First-principles data

| Formula | Symmetry | System | Method | Remark | Result | experiment |
|---|---|---|---|---|---|---|
| LiHFePO5 | P-1 | spins ferromagnetic | r²SCAN0 | - | largest local magnetic moment (spin contribution) 4.386 Bohr magnetons | - |
| MoO3 (molybdic oxide) | - | atomically thin sheet, strained +1.2% along both in-plane axes | SevenNet-0 (machine-learned potential) | - | ΔE vs. the undeformed cell 2.098 meV atom⁻¹; mean in-plane stress (σ_xx + σ_yy)/2 (negative in compression) 1.460 N/m | - |
| Y2ScAlO6 | P-6m2 | on the lattice of La2ScAlO6 | PBEsol | - | average electron effective mass 1.02 mₑ | - |
| OsO3 (osmium trioxide) | Pm-3m | - | LDA | doubtful | density of states N(E) averaged over approximately E_F ± 0.2 eV 0.353 states/eV per atom | - |
| MgCo2O3 | Imm2 | - | rSCAN | not the ground state | largest local magnetic moment (spin contribution) 2.443 Bohr magnetons | - |
| As2Te3 (arsenic(III) telluride) | C2/m | +0.8% uniaxial strain parallel to [100] | PBE+D3(BJ) | - | lattice parameter along the a axis 14.19 Å; b-axis lattice constant 4.030 Å; unit-cell parameter c 9.707 Å; calculated density 6.409 g/cm3; average nearest-neighbor distance 2.746 Å; shortest Te–neighbor distance in the first coordination shell 2.682 Å | As2Te3 (C2/m): a = 14.4 Å (300 K, on the paper's own axes); unstrained As2Te3 (monoclinic, C2/m): density 6.25 g/cm³ |
| Mn2AsBr | R3m | - | LDA | - | volume 19.8 Å3/atom | - |
| bcc cobalt | - | - | PBE | doubtful: the cell is unstable against strain in DFT | stiffness matrix element C11 193.7 GPa; stiffness matrix element C12 212.0 GPa; stiffness matrix element C44 139.6 GPa | - |
| ordered Zr1.5Ti1.5C2 | P3m1 | - | PBEsol | doubtful | density of states N(E) averaged over approximately E_F ± 0.2 eV 0.251 states/eV per atom | - |
| GeSi2N4 | R3m | -3% uniaxial strain along [0001] | HSE03 | - | calculated VBM–CBM gap 3.41 eV | - |
| CsCu3S2 (cesium copper sulfide) | P-3m1 | -1.5% uniaxial strain parallel to [1-100] | PBE | - | strain averaged over the two transverse directions 0.557 % | - |
| TiNb7N8 (titanium niobium nitride) | Pmmm | - | vdW-DF-C09 | - | heat of formation -1.57 eV per atom | - |
| InGaN2 | P-4m2 | - | GW (G0W0@PBEsol) | - | calculated lowest direct band-gap energy E_dir 1.138 eV | In0.5Ga0.5N (alloy, wurtzite, P63mc): band gap 1.75 eV (film, 295 K, optical absorption) |
| InAl2AsBi2 | Cm | - | r²SCAN+D4 | - | volume 30.3 Å3/atom | - |
| ScPb2TaO6 (scandium lead tantalum oxide) | Amm2 | biaxial ε_∥ = +2.4%, (010) plane | SevenNet-l3i5 (machine-learned potential) | without LO-TO splitting | top zone-centre optical mode 666 1/cm | unstrained ScPb2TaO6 (Fm-3m): highest zone-centre phonon 830 cm⁻¹ (Raman scattering) |
| Ce3HfO8 (cerium hafnium oxide) | C2/m | - | HSE03 | - | calculated VBM–CBM gap 3.36 eV | - |